| Compound | Symmetry | System | Theory | Volume [Å³ per atom] | observed |
|---|---|---|---|---|---|
| cubic SrSnO3 | Pm-3m | - | optB88-vdW | 13.9 | SrSnO3 (Pnma): volume = 13.13 Å³/atom (diffraction) |
| Ga2NP | Cm | +1.5% uniaxial strain along [001] | DFT (PBEsol) | 15.5 | - |
| CdHf2 | I4/mmm, #139 | - | PET-OMat-S (machine-learned potential) | 22.1 | - |
| Al2YTiO6 | P-3m1, #164 | - | DFT (PBE) | 11.1 | - |
| Cu3Pt | Pm-3m, #221 | - | DFT-LDA | 11.9 | - |
| WMoGeSi3 | Amm2 | -1.5% uniaxial strain along [010] | CHGNet 0.3.0 (machine-learned potential) | 14.1 | - |
| Ta2O5 | Pmmn, #59 | uniaxial strain ε = +1.5% along [010] | PET-OMAD-S (machine-learned potential) | 13.9 | unstrained Ta2O5 (Pmmm): volume = 12.73 Å³/atom (diffraction) |
| AlGaIn5N7 | R3m, #160 | (0001) in-plane biaxial strain of +1.2% | GFN1-xTB (tight binding) | 16.1 | - |
| Sr2NCl | R-3m, #166 | (0001) in-plane biaxial strain of -3% | PET-MAD-S 1.6 (machine-learned potential) | 22.2 | unstrained Sr2NCl (R-3m): volume = 22.81 Å³/atom (diffraction) |
| ZrTa7C8 | P2/m | at 2.5 GPa | PET-OMAD-S (machine-learned potential) | 11.0 | - |
| K2Mn2O3 | P21/c | -1.5% biaxial strain in the (100) plane | PET-OMat-S (machine-learned potential) | 16.8 | - |
| r-BN | R3m, #160 | - | vdW-DF-cx | 8.6 | BN (F-43m): volume = 5.91 Å³/atom (diffraction) |
| TiZrS4 | P-4m2, #115 | - | DFT (r2SCAN) | 19.6 | - |
| HgCd2STe2 | Imm2, #44 | uniaxial strain ε = +1.6% along [001] | WC | 31.3 | - |
| beta-H2NiO2 | - | 0.5 GPa | r2SCAN+rVV10 | 7.4 | H2NiO2 (P-3m1) at ambient pressure: volume = 7.80 Å³/atom (293 K, diffraction) |
| Nb2Ni2Co2O9 | P-3c1, #165 | - | PBE+U | 11.1 | - |
| Mo2S3Te | P3m1, #156 | (0001) in-plane biaxial strain of -4.5% | r2SCAN+D3(BJ) | 18.1 | - |
| SiO2 | P6_222, #180 | uniaxial strain ε = -2.25% along [0001] | BKS (force field) | 13.8 | unstrained SiO2 (P6222): volume = 13.23 Å³/atom (diffraction) |
| TaLaO4 | P-4m2, #115 | 3 GPa | PET-OMat-S (machine-learned potential) | 12.5 | TaLaO4 (Cmc21) at ambient pressure: volume = 13.72 Å³/atom (diffraction) |
| ScAgSe2 | P4/mmm, #123 | - | DFT-LDA | 19.9 | - |
| WNbS3Se | P3m1, #156 | (0001) in-plane biaxial strain of +2.4% | PBE+D3(BJ) | 19.3 | - |
| GaAlIn3As5 | Cm, #8 | - | DFT (PBEsol) | 25.8 | - |
| LiCaAuAl | F-43m | - | DFT (PBE) | 18.9 | - |
| Ir3RhO8 | Cmmm, #65 | (001) in-plane biaxial strain of +1% | MACE-MPA-0 (machine-learned potential) | 11.2 | - |